Computed values

compound, space group, case, theory, remark, result, measured
B2 MnZn, -, -, hybrid DFT (HSE06), -, magnetic moment 2.08 μB/atom, -
N₃Ti₂Y, I4/mmm, -, DFT (PBEsol), -, lowest zone-center optical phonon frequency (negative if imaginary) 192.9 cm⁻¹, -
CuFePd₂, P4/mmm, -, PET-OMat-S (machine-learned potential), -, lowest zone-center optical phonon frequency (negative if imaginary) 102.8 cm⁻¹, -
As₂Ge₂NbZr, P4mm, -, optB88-vdW, -, calculated band gap Eg 0.00 eV, -
Hf4SnPbAs6, I-42m, -, DFT (PBEsol), -, density of states within about 0.4 eV of the Fermi energy 0.394 states/eV per atom, -
Nb₂O₆Sr, C2/m, -, DFT (r2SCAN), -, lowest zone-center optical phonon frequency (negative if imaginary) 111.1 cm⁻¹; mean high-frequency relative permittivity 3.850; zero-frequency electronic refractive index (directional average) 1.962, -
GePtSr₂, Amm2, -, PET-OMAD-S (machine-learned potential), -, compression modulus 47 GPa, -
In₄SSb₄Zn, R3m, -, DFT (r2SCAN), -, calculated density 5.348 g/cm3; average distance from each atom to its closest neighbor 2.699 Å; length of lattice vector a 4.536 Å; lattice parameter c 54.56 Å; mean distance d_avg of the 4 nearest atoms from the Zn site 2.668 Å, -
chalcopyrite CuGaSe₂, -, -, DFT (r2SCAN), -, length of lattice vector a 5.610 Å; lattice parameter c 11.10 Å; calculated density 5.536 g/cm3; average distance from each atom to its closest neighbor 2.415 Å; average nearest-neighbor distance around Ga (CN = 4) 2.433 Å, "a = 5.614, c = 11.03 Å (chalcopyrite, 298 K), density = 5.56 g/cm³ (chalcopyrite)"
LuS₄V, C2/c, -, r2SCAN+SOC, -, density of states within about 0.4 eV of the Fermi energy 0.225 states/eV per atom, -
CaCl2-type O₂Pt, -, -, hybrid DFT (HSE06), -, calculated band gap Eg 2.00 eV, "O2Pt (P-3m1): band gap = 1.8 eV (nanostructure, quoted from Jin et al.)"
Ga2Sb2Te5Se, Cm, -, B3PW91, -, calculated band gap Eg 1.44 eV, -
O₂S₂Sb₄SeTe, Cm, +1% uniaxial strain along [010], r2SCAN+D3(BJ), -, mean atomic volume 24.0 Å³ per atom, -
Ag₂CaIn, Fm3̄m, at 4.5 GPa, DFT (r2SCAN), without LO-TO splitting, highest phonon wavenumber at q = 0 (without LO–TO splitting) 218 cm⁻¹, -
ordered In₀.₂Al₀.₈N, R3̄m, at 8 GPa, PET-MAD-S 1.6+D3(BJ) (machine-learned potential), -, mean atomic volume 8.7 Å³ per atom, -
CsGaHSb, P3m1, -, TASK, -, calculated band gap Eg 1.41 eV, -
ordered BaS₀.₂₅Se₀.₇₅, Cmmm, +2.4% biaxial strain in the (100) plane, DFT (PBEsol), -, static k value 15.6, -
BiCaIO₂, I4mm, -, DFT (PBEsol), -, mean atomic volume 20.8 Å³ per atom, -
AlCuNi₂, I4/mmm, -0.5% biaxial strain in the (001) plane, DFT (LDA), -, density of states within about 0.2 eV of the Fermi energy 0.325 states/eV per atom; average vF 6.761 10⁵ m/s; strain energy 0.331 meV/atom; half-trace of the in-plane stress tensor (compression negative) -0.748 GPa, -
2H-Se₂W, -, +3.6% shear strain between [11-20] and [1-100], DFT (LDA), without LO-TO splitting, highest phonon wavenumber at q = 0 (without LO–TO splitting) 310 cm⁻¹, unstrained Se2W (P63/mmc): highest zone-centre phonon = 310 cm⁻¹ (resonant Raman scattering)
GaVO4, F-43m, -, LDA+U, -, νH 0.416; polycrystalline P-wave velocity 7.338 km/s; transverse sound velocity vt of the polycrystalline aggregate 2.788 km/s; θD from elastic constants 336.8 K, -
AsO₆SbSc₂, R3m, +0.8% biaxial strain in the (10-10) plane, GLLB-SC, -, calculated minimum direct band gap 6.474 eV, -
Cu₂Ti₃, I4/mmm, -, optPBE-vdW, -, mean atomic volume 15.1 Å³ per atom, -
Zn5S2SeTe2, Cm, +2% biaxial strain in the (001) plane, hybrid DFT (HSE06), without LO-TO splitting, highest phonon wavenumber at q = 0 (without LO–TO splitting) 300 cm⁻¹, -
ordered Sc₂Te₀.₅Se₂.₅, C2, -, DFT (r2SCAN), -, heat of formation -1.84 eV atom⁻¹, -
La₄O, Pm3̄m, -, DFT (r2SCAN), -, length of lattice vector a 5.199 Å; calculated density 6.755 g/cm3; average distance from each atom to its closest neighbor 2.815 Å; average nearest-neighbor distance around La (CN = 2) 2.869 Å, -
black P, Cmce, -, DFT (LDA), -, density of states within about 0.2 eV of the Fermi energy 0.054 states/eV per atom, -
Co, Pm3̄n, -, DFT (r2SCAN), -, lowest zone-center optical phonon frequency (negative if imaginary) 105.2 cm⁻¹, -
ordered Al₀.₅Ga₀.₅Sb₀.₂₅As₀.₇₅, Pmm2, -0.75% biaxial strain in the (001) plane, hybrid DFT (HSE06), without LO-TO splitting, highest phonon wavenumber at q = 0 (without LO–TO splitting) 385 cm⁻¹, -
Ca3Zn2Ga, P4/mmm, -, HISS, -, calculated band gap Eg 0.00 eV, -
CaMg₂S₃, Immm, -, DFT (r2SCAN), -, mean atomic volume 19.5 Å³ per atom, -
Na4H4TeSSe2, Cm, -, DFT (r2SCAN), doubtful, directional harmonic mean hole mass ⟨1/mh*⟩⁻¹ 1.252 m_0, -